Simulation summary

## C$_{4}$Hf$_{3}$NbTa$_{4}$ [P1]
DFT (PBEsol) results
volume: 14 Å³/atom

## zinc-blende beryllium sulfide
DFT-LDA results
volume: 14 Å³/atom

## copper(I) oxide (Cu$_{2}$O) [Cmcm]
DFT (PBEsol) results
volume: 13 Å³/atom
observed: Cu2O (Pn-3m): volume 12.97 Å³/atom (diffraction)

## Au$_{6}$CdPd [I4/mmm], at 4 GPa
DFT-LDA results
volume: 16 Å³/atom

## As$_{2}$BaIr$_{2}$ [I4/mmm]
PET-OMat-S (machine-learned potential) results
volume: 22 Å³/atom

## α-zirconium
PET-OMat-S (machine-learned potential) results
volume: 23 Å³/atom
observed: volume 23.28 Å³/atom (diffraction)

## AlHgIS [P3m1]
BEEF-vdW results
volume: 35 Å³/atom

## Sr₂CoCu [R3m]
HSE06 hybrid DFT results
remark: doubtful
volume: 33 Å³/atom

## CaCuO2 [P4/mmm], -2% uniaxial strain along [100]
SevenNet-0 (machine-learned potential) results
volume: 12 Å³/atom

## B$_{2}$S$_{2}$Ti$_{3}$Zr [P3m1]
HSE12s results
volume: 14 Å³/atom

## spinel nickel germanate, at 8 GPa
MS-B86bl results
volume: 10 Å³/atom

## K₂AuAs [Cmcm]
HSE06 hybrid DFT results
volume: 30 Å³/atom

## Hg$_{2}$S$_{2}$Te$_{3}$Zn$_{3}$ [Imm2], +2% uniaxial strain along [100]
r2SCAN meta-GGA results
volume: 27 Å³/atom

## TiMoGe2Si2 [F222]
PET-MAD-S 1.6 (machine-learned potential) results
volume: 14 Å³/atom

## GeSiN2O [Cm]
DFT (PBEsol) results
volume: 13 Å³/atom

## Mg4S2SeTe [Amm2]
HSE06 hybrid DFT results
volume: 26 Å³/atom